DFT results

| compound | symmetry | case | lab value | functional | remark | result |
|---|---|---|---|---|---|---|
| triclinic Sr3CaRuN4 | P1 | - | - | r2SCAN+SOC | doubtful: it includes the strain energy of another functional's geometry | ΔE_mix vs. P-1 Ca4RuN4 and P-1 Sr4RuN4 8.820 meV per atom |
| tetragonal CaRu2SiGe | I4mm | - | - | DFT-r2SCAN | - | theoretical VBM–CBM gap 0.00 eV |
| hexagonal Zr2GeN | P6_3/mmc | - | - | DFT (LDA) | - | DOS within ~0.2 eV of E_F 0.434 states/eV per atom |
| tetragonal lanthanum niobate | I4_1/a | - | LaNbO4 (C2/c): highest zone-centre phonon = 803 cm⁻¹ (at room temperature, by Raman spectroscopy, on a polycrystal) | DFT-PBEsol | without LO-TO splitting | highest Γ-point phonon frequency 792 cm-1 |
| monoclinic Ga2AlB3N2Sb4 | Cm | lattice parameters set to Ga2AlB3N2As4 values | - | DFT-PBEsol | - | DOS within ~0.4 eV of E_F 0.317 states/eV per atom |
| orthorhombic HfZr2TiO8 | Imm2 | - | - | DFT-PBEsol | - | E_f -3.36 eV/atom |
| LaNi4Sn | Cmmm | - | - | RPA@r2SCAN | doubtful: it includes the strain energy of another functional's geometry | E_f -0.33 eV/atom |
| orthorhombic CrMo2Co6Zn3 | Cmmm | lattice parameters set to CrMo2Ir6Zn3 values | - | DFT-PBEsol | - | DOS within ~0.4 eV of E_F 1.159 states/eV per atom |
| tetragonal NbAu4 | I4/m | -1.6% axial strain in the [001] direction | - | PBEsol+DMFT | - | largest persistent d-electron local moment in the paramagnet 0.527 μB; max. instantaneous d moment 1.858 μB; mass enhancement m*/m 1.276 |
| V2WB6 | R-3m | - | - | RPA@r2SCAN | - | E_f -0.51 eV/atom |
| tetragonal LaNaOSe | P4/nmm | - | - | r2SCAN+D3(BJ) | - | lowest q = 0 optical phonon frequency ν_opt (minus sign if imaginary) 59.73 cm-1; orientationally averaged electronic relative permittivity ε_r,∞ 4.887; direction-averaged n(0) 2.211; n_e − n_o -0.106 |
| SiGe4C | P3m1 | - | - | PET-MAD-S 1.6 (machine-learned potential) | without LO-TO splitting | highest Γ-point phonon frequency 639 cm-1 |
| TaNb3As2P2 | Cm | - | - | DFT-r2SCAN | - | mean atomic volume 16.7 Å³ per atom |
| CsRbGeBr4 | I4mm | -2% biaxial strain in the (110) plane | - | DFT-r2SCAN | - | length of lattice vector a 5.476 Å; lattice constant c 17.32 Å; calculated density 3.907 g/cm³; average distance from each atom to its closest neighbor 2.950 Å; shortest center-to-vertex distance in the Br coordination polyhedron 2.706 Å; first-shell Br bond distance (max.) 2.893 Å |
| rhombohedral ordered In0.6Al0.4As | R3m | +4.5% strain along [0001], no Poisson relaxation | - | DFT-r2SCAN | - | lowest q = 0 optical phonon frequency ν_opt (minus sign if imaginary) 36.33 cm-1 |
| tetragonal CaRuPtSi2 | I-4m2 | - | - | MACE-MPA-0 (machine-learned potential) | - | lowest q = 0 optical phonon frequency ν_opt (minus sign if imaginary) 132.4 cm-1 |